Simulation summary

crystal	symmetry	system	method	remark	result	lab value
LiO (311)	Fm-3m, no. 225	-	DFT (PBE)	-	work function 5.68 eV	-
CsBe2F5	P4_132, no. 213	-	r2SCAN meta-GGA	-	volume 15.4 Å³/atom	volume 15.62 Å³/atom (diffraction)
AgBi2O6	P2_1/c, no. 14	-	r2SCAN meta-GGA	-	magnetic moment 0.00 μB/atom	-
Be-doped GaP (10^19.3 cm⁻³) grown at 900 °C with an anion share of 0.35	-	-	VASP (PBEsol with hybrid band edges)	-	log10 of the holes per cm³ 19.04; acceptor level 0.0392 eV; log10 of the solubility per cm³ 20.15; supersaturation -0.141 eV	-
Li4TeI2	P-3m1	-	r2SCAN+rVV10	-	density 3.56 g/cm³; energy above competing phases 80 meV/atom; cohesive energy 2.90 eV/atom	-
TaS2I2	C2/m	-	HSE06 with spin-orbit coupling	-	excess of the least direct gap over the band gap by HSE06 with spin-orbit coupling 0.13 eV; narrowing of HSE06's band gap by spin-orbit coupling 0.05 eV	-
Y6TeO12	R-3, no. 148	H(i) defect	the study of a defect (r2SCAN, against HSE06's band edges, with one trapped carrier's self-interaction removed)	-	defect's formation energy in mid-gap, under the growth that favours it 0.62 eV	-
Hg3Te2IBr	C2/m, no. 12	-	r2SCAN+rVV10	-	magnetic moment 0.00 μB/atom	-
spinel CdSc2Se4	-	-	HSE06+D3	-	formation energy -1.62 eV/atom	-
NiRhAs (111)	P4/nmm, no. 129	-	learned potential, on a structure that it relaxed and DFT didn't	-	adsorption energy of H by a learned potential, which relaxed the structure -0.68 eV; adsorption energy of CH3 by a learned potential, which relaxed the structure 0.52 eV; adsorption energy of H less that of CH3 by a learned potential, which relaxed the structure -1.20 eV	-
Hf2Nb3C4	C2/m, no. 12	-	r2SCAN meta-GGA	-	magnetic moment 0.00 μB/atom	-
KAgO	I4/mmm, no. 139	-	r2SCAN meta-GGA	-	magnetic moment 0.00 μB/atom	-
LiSc2CCl2	P-3m1	-	r2SCAN meta-GGA	-	magnetic moment 0.00 μB/atom	-
NiZnSb2	P-3m1	-	r2SCAN meta-GGA	-	formation energy -0.13 eV/atom	-
CsNi2As2 (001)	I4/mmm, no. 139	different surface termination, without spin polarization	r2SCAN meta-GGA	-	surface energy 0.58 J/m2	-
Br|Si2|Br at +2% strain with 25×10¹² electrons per cm²	-	-	VASP (PBE, rigid bands)	-	Stark shift of the gap -9 meV; gate voltage 1.81 V; capacitance-equivalent thickness 1.40 nm	-
PbZrW2S6	P63/m	-	r2SCAN meta-GGA	-	density 6.53 g/cm³; cohesive energy 5.24 eV/atom	-
LuCoSi3	I4mm	-	r2SCAN meta-GGA	-	density 7.06 g/cm³; energy above competing phases 44 meV/atom; cohesive energy 5.17 eV/atom; states at Fermi level 0.25 per eV per atom	-
Ba3Sc4Sn4	I4/mmm, no. 139	-	r2SCAN meta-GGA	-	formation energy -0.71 eV/atom	-
HoSe3	Cmcm	-	vdW-DF-cx	4f levels left out	theoretical band gap 0.00 eV	-
Nb-doped WS2 (10^20.7 cm⁻³) grown at 1100 °C with an anion share of 1	-	-	VASP (PBEsol with hybrid band edges)	-	log10 of the holes per cm³ 20.70; supersaturation 0.197 eV	-
Ac2Cu2In	P4/mbm, no. 127	-	r2SCAN meta-GGA	-	volume 26.9 Å³/atom	-
Ca4Al3Si3	P-3m1, no. 164	-	r2SCAN meta-GGA	-	volume 25.0 Å³/atom	-
SiC: 4H-SiC with 2 C added, structure 8e007b	-	-	our DFT code (PBEsol)	-	energy from the start -0.20 eV	-